Computed values

When cotunnite-type Cl2Sn (space group #62) is calculated with revPBE (remark: it relaxed far from the starting structure), the cell parameter a is 13.872 Å, the cell length b is 4.261 Å and the cell parameter along the c axis is 9.065 Å. In experiments on Cl2Sn (Pnma), a = 7.793, b = 4.43, c = 9.207 Å (diffraction, on the paper's own axes).
We ran SCAN on crocoite (CrO4Pb) and found that its second-order elastic constant C33 is 74.8 GPa, its second-order elastic constant C44 is 26.9 GPa and its second-order elastic constant C66 is 17.3 GPa.
When orthorhombic IrSi is calculated with DFT (LDA), the average volume per atom is 14 Å³/atom. Experimentally, IrSi (Pnma) has a volume of 13.99 Å³/atom (diffraction).
We ran DFT-PBE on cubic perovskite O3SrTi and found that its second-order elastic constant C33 is 314 GPa, its second-order elastic constant C44 is 110 GPa and its second-order elastic constant C66 is 110 GPa. In the lab, O3SrTi (Pm-3m) shows a C44 of 120.8 GPa (cubic perovskite, single crystal, 295 K, resonant ultrasound spectroscopy).
We ran revPBE+D3 on alpha-AlC2Ti3 and found that its cell parameter a is 3.027 Å and its cell parameter along the c axis is 18.310 Å. Experimentally, it has a = 3.07, c = 18.58 Å (polycrystal).
When CdNa2S4Sn (space group #5) (on the r2SCAN+rVV10 structure) is calculated with G0W0@r²SCAN, plus r²SCAN's shift by spin-orbit coupling, the calculated bandgap is 3.6 eV.
When ZnCr2O4 (space group Fd-3m) is calculated with DFT-PBE, the spin magnetic moment of Cr is 2.34 Bohr magnetons.
We ran r²SCAN0 on Ba2Cu3O7Y (space group #47) and found that its cell parameter a is 3.831 Å, its cell length b is 3.835 Å and its cell parameter along the c axis is 11.649 Å. Experimentally, it has a = 3.82, b = 3.885, c = 11.676 Å (diffraction, on the paper's own axes).
We ran DD-r²SCANH with spin-orbit coupling on seligmannite (AsCuPbS3) (on the r2SCAN structure) and found that its calculated bandgap is 1.3 eV. Experiment gives it a band gap of 1.33 eV (295 K).
We ran B3LYP on BaS2Sn (space group #14) and found that its average volume per atom is 32 Å³/atom. Measurements on it find a volume of 28.57 Å³/atom (diffraction).
We ran PBE+D3 on chalcopyrite As2GeMn (remark: in its own antiferromagnetic order) and found that its magnetic moment per atom is 0.0 μ_B/atom.
We ran OFR2 on CoP3 (space group #204) and found that its second-order elastic constant C33 is 340 GPa, its second-order elastic constant C44 is 119 GPa and its second-order elastic constant C66 is 119 GPa.
We ran RPBE on NaAlGe (space group P4/nmm) and found that its speed of sound for longitudinal waves is 4.45 km s⁻¹, its transverse speed of sound is 2.53 km s⁻¹ and its ΘD is 296 K.
We ran r²SCANh on β-FeSi2 and found that its spin magnetic moment of Fe is 0.00 Bohr magnetons.
When GdMnO3 (space group Pnma) is calculated with DFT-PBEsol, the magnetic moment per atom is 0.6 μ_B/atom.
We ran vdW-DF3-opt2 on CeAl2 (space group Fd-3m) and found that its bulk modulus K is 75 GPa. Experiment gives it a bulk modulus of 69 GPa.